[r²SCAN] WGeSi₂O₈ [P3m1]: volume = 21 Å³ per atom
[GGA-PBE] SmCr₄Cd₈ intermetallic [I4/mmm]: volume = 21 Å³ per atom
[PET-OMAD-S (machine-learned potential)] GaInSb₂ (gallium indium antimonide) [C2/m]: volume = 25 Å³ per atom
[PBE+D3(BJ)] Hf3S4Se2 [P3m1]: volume = 22 Å³ per atom
[PET-OMat-S (machine-learned potential)] MgCd₅Se₃Te₃ [P3m1]: volume = 33 Å³ per atom
[GGA-PBE] h-scandium nitride: volume = 13 Å³ per atom; vs expt.: ScN (Fm-3m): volume 10.94 Å³/atom (diffraction)
[LDA] Nb₂AsP [Imm2], -0.75% equibiaxial strain in (001): volume = 16 Å³ per atom
[GGA-PBEsol] dolomite CaMgC₂O₆ [R3̄], -2.4% equibiaxial strain in (0001): volume = 10 Å³ per atom; vs expt.: unstrained CaMgC2O6 (R-3): volume 10.72 Å³/atom (diffraction)
[GGA-PBEsol] BaSrZr₂O₆ (barium strontium zirconium oxide) [Pmm2]: volume = 14 Å³ per atom
[SevenNet-0 (machine-learned potential)] CaMn₂As₂ (calcium manganese arsenide) [P3̄m1]: volume = 19 Å³ per atom
[LDA] cubic ZrO2 [Fm-3m]: volume = 11 Å³ per atom; vs expt.: volume 10.99 Å³/atom (diffraction)
[LDA] HfZrGeSiO8 [P-1]: volume = 10 Å³ per atom